Simulation summary

Co1 P1 Zr2 [P2_1/m] by GGA-PBE => calculated E_g 0.0 eV
ordered HfNI0.5Br0.5, free-standing 2D crystal by AM05 => calculated E_g 0.9 eV
As1 Ca2 H1 [P4/mmm] by GGA-PBEsol => calculated E_g 0.0 eV
Ni2SeTe [P-6m2] by r²SCAN => calculated E_g 0.0 eV
CoNiGeSi [Pmm2] by LDA => calculated E_g 0.0 eV
ordered Mg0.5Zn0.5S0.75Te0.25 [Pmm2] by HSE06@PBE => calculated E_g 1.8 eV
Mo3 Nb1 [P4/mmm] by optB88-vdW => calculated E_g 0.0 eV
cubic CsSnCl3 [Pm-3m] by HSE => calculated E_g 1.1 eV; vs experiment: band gap = 2.83 eV (cubic perovskite, powder, 300 K, UV-visible diffuse reflectance)